Computed values

Cs2Rb2Cl3Br (P4mm), +1.6% biaxial strain in the (100) plane
functional: PBE
softest optical mode frequency at q = 0 (negative if unstable): 21.44 cm-1
mean clamped-ion dielectric constant: 2.693

zinc-blende AlAs (F-43m), at 1 GPa
functional: LDA
atomic volume: 22.1 Å³ per atom
lab value: AlAs (F-43m) at ambient pressure: volume = 22.67 Å³/atom (diffraction)

monoclinic Ta<sub>5</sub>NbN<sub>3</sub> (Cm), under biaxial strain of +2% in the (001) plane
functional: r²SCAN
unit cell dimension a: 5.393 Å
lattice parameter b: 9.359 Å
unit cell dimension c: 4.862 Å
mass per unit volume: 14.07 g/cm^3
mean NN distance: 2.164 Å
smallest first-neighbour distance of nitrogen: 2.157 Å

cubic titanium (Fm-3m)
functional: PET-MAD-S 1.6 (machine-learned potential)
polycrystalline longitudinal sound velocity: 5.019 km/s
polycrystalline transverse sound velocity: 2.123 km/s
θ<sub>D</sub> from elastic constants: 274.1 K
lab value: Ti (P63/mmc): longitudinal speed of sound = 6100 m/s (298 K), transverse speed of sound = 3182 m/s, or 3.182 km/s (293 K); Ti (phase not stated): Debye temperature = 420 K (low temperature limit)

orthorhombic VMo<sub>3</sub>Ge<sub>4</sub>Si<sub>4</sub> (Imm2)
functional: LDA
electronic density of states near the Fermi level (within about 0.4 eV): 0.305 states/eV per atom

trigonal MoReS<sub>2</sub>Se<sub>2</sub> (P3m1), pressure: 3 GPa
functional: PBE+D3(BJ)
unit cell dimension a: 3.149 Å
unit cell dimension c: 12.05 Å
mass per unit volume: 8.091 g/cm^3
mean NN distance: 2.428 Å
smallest first-neighbour distance of molybdenum: 2.388 Å
longest Mo–X distance (X = first-shell neighbor): 2.510 Å

omeiite (OsAs<sub>2</sub>) (Pnnm)
functional: r²SCAN
bulk elastic modulus: 182 GPa

tetragonal YbTiWO<sub>6</sub> (P4mm)
functional: PBEsol
remark: doubtful
electronic density of states near the Fermi level (within about 0.2 eV): 0.774 states/eV per atom

orthorhombic TiVO<sub>4</sub> (Cmmm)
functional: PBEsol
remark: doubtful: it includes the strain energy of another functional's geometry
formation energy from the elements: -2.73 eV per atom

wurtzite gallium monoarsenide (P6<sub>3</sub>mc)
functional: HSE06
computed E<sub>g</sub>^dir: 1.034 eV
lab value: GaAs (sphalerite, F-43m): band gap = 1.43 eV (at Γ)

trigonal ordered Cd<sub>0.5</sub>Zn<sub>0.5</sub>Se (P3m1)
functional: LDA
atomic volume: 24.2 Å³ per atom

fergusonite YNbO4 (C2/c), +2.25% uniaxial strain along [001]
functional: vdW-DF
remark: doubtful: this method may have relaxed the cell to another structure than the given one
reciprocal of the direction-averaged inverse hole effective mass: 2.019 m0
strain energy per atom: 0.222 meV/atom
axial stress under uniaxial loading (tensile positive): 0.890 GPa

orthorhombic HfMnZn (Ama2)
functional: PET-OMat-S (machine-learned potential)
bulk elastic modulus: 133 GPa

trigonal ordered In<sub>0.5</sub>Al<sub>0.5</sub>N (P3m1), uniaxially strained by +1.5% along [1-100]
functional: PBEsol
remark: without LO-TO splitting
highest-frequency Γ mode without LO–TO splitting: 702 cm-1

monoclinic AgMnSi<sub>2</sub>O<sub>6</sub> (C2/c)
functional: PBE+U
formation energy from the elements: -2.43 eV per atom

orthorhombic CrMnO<sub>4</sub> (Cmmm)
functional: PET-OMat-S (machine-learned potential)
softest optical mode frequency at q = 0 (negative if unstable): 82.77 cm-1

tetragonal BaTiO3 (P4mm)
functional: LDA
effective mass of electrons: 0.61 m0
lab value: electron mass = 6.5 m_e

orthorhombic HfTaNb<sub>2</sub>Si<sub>4</sub> (Pmmm)
functional: PBE
atomic volume: 16.3 Å³ per atom

triclinic Na<sub>5</sub>H<sub>7</sub>Se<sub>4</sub>O<sub>18</sub> (P-1)
functional: HSE06@PBE
computed band gap: 5.63 eV

monoclinic ordered Hf<sub>0.5</sub>Zr<sub>0.5</sub>O<sub>2</sub> (P2<sub>1</sub>/c)
functional: PBE
remark: doubtful: it includes the strain energy of another functional's geometry
E − E(P21): 32.15 meV/atom

monoclinic ordered Sn<sub>0.1</sub>Si<sub>0.4</sub>Ge<sub>0.5</sub> (Cm)
functional: PET-OMat-S (machine-learned potential)
bulk elastic modulus: 64 GPa

SiGe3O8 (C2)
functional: PBEsol
reciprocal of the direction-averaged inverse hole effective mass: 2.748 m0

SnSi4C5 (Imm2), -1% biaxial strain in the (001) plane
functional: GFN1-xTB (tight binding)
atomic volume: 11.5 Å³ per atom

rhombohedral RuCo<sub>3</sub>Ni (R3m), in the FeCo<sub>3</sub>Ni lattice
functional: PBEsol
net spin moment: 0.93 μB per atom

monoclinic BeGa<sub>2</sub>O<sub>4</sub> (P2<sub>1</sub>/m), under biaxial strain of +2.4% in the (001) plane
functional: r²SCAN
strain energy per atom: 9.032 meV/atom
avg. in-plane stress (+ = tension): 5.301 GPa

monoclinic Hf<sub>4</sub>Zr<sub>2</sub>C<sub>3</sub>N<sub>3</sub> (Cm)
functional: RPBE
remark: doubtful: it includes the strain energy of another functional's geometry
formation energy from the elements: -1.42 eV per atom

orthorhombic MnFe<sub>2</sub>Co<sub>2</sub>Ni<sub>7</sub> (Pmmm), under biaxial strain of -1% in the (001) plane
functional: PET-OMat-S (machine-learned potential)
atomic volume: 11.0 Å³ per atom

WMo3N4 (C2/m), +1.5% biaxial strain in the (001) plane
functional: PBE
electronic density of states near the Fermi level (within about 0.2 eV): 0.487 states/eV per atom
strain energy per atom: 10.28 meV/atom
avg. in-plane stress (+ = tension): 10.61 GPa

In2BrI (Cm), +2% biaxial strain in the (001) plane, other dimensions held
functional: HSE06@PBE
computed E<sub>g</sub>^dir: 1.153 eV

PbSe, sheet, +1.2% biaxial strain in its plane
functional: PBEsol
softest optical mode frequency at q = 0 (negative if unstable): 32.74 cm-1

AlBN2 (P3m1)
functional: PW91
computed E<sub>g</sub>^dir: 4.900 eV

monoclinic GeSi<sub>2</sub>O<sub>6</sub> (C2), uniaxially strained by +0.8% along [001]
functional: LDA
remark: doubtful
reciprocal of the direction-averaged inverse hole effective mass: 3.382 m0